Calculated properties

In experiments on unstrained K2SnCl6 (Fm-3m), the volume is 27.64 Å³/atom (diffraction). Within DFT (r2SCAN), antifluorite K2SnCl6 (-1% (001) biaxial strain) is found to have a V/N of 27.5 A^3/atom.

MAX-phase Ta2GaC was studied in hybrid DFT (HSE06), where its DOS within ~0.2 eV of EF equals 0.291 states/eV per atom.

Within PET-OMAD-S (machine-learned potential), LaZnAl2Ge (I4mm) is found to have a Hill shear modulus of 24.68 GPa, a polycrystalline Young's modulus (Hill) of 66.44 GPa, a C11 of 98.55 GPa, a C12 of 70.24 GPa, a C13 of 50.10 GPa and a C33 of 110.3 GPa.

Within hybrid DFT (HSE06), Pt2In (P63/mmc) (-2% biaxial strain in the (0001) plane) is found to have a DOS within ~0.2 eV of EF of 0.196 states/eV per atom, a ΔE vs. the undeformed cell of 18.71 meV/atom and a mean biaxial stress (tension positive) of -9.260 GPa.

Within HSEsol, Rb2RuF6 (P-3m1) is found to have a maximum spin magnetic moment on a single atom of 1.647 μ_B.

Ge7S2SeTe4 (R3m) was studied in DFT (r2SCAN), where its ΔEf equals -0.06 eV/atom.

Sc2PAlO6 (R3) was studied in DFT (PBEsol), where its computed VBM–CBM gap equals 2.72 eV.

Within DFT (PBEsol), AlB2-type CrB2 (P6/mmm) (+3% (0001) biaxial strain) is found to have a magnetic moment per atom of 0.09 μ_B/atom.

ordered HgS0.2Te0.8 (Imm2) was studied in DFT (PBEsol) (remark: doubtful: it includes the strain energy of another functional's geometry), where its ΔEf equals -0.18 eV/atom.

Within DFT (r2SCAN), In3PAs2 (P4/mmm) is found to have a V/N of 22.7 A^3/atom.

Within hybrid DFT (HSE06), Ge3SeTe2 (I4/mmm) is found to have a computed VBM–CBM gap of 0.37 eV.

Within HSE06+D3(BJ), C4H9P7 (P2_1/m) is found to have a ΔEf of 0.23 eV/atom.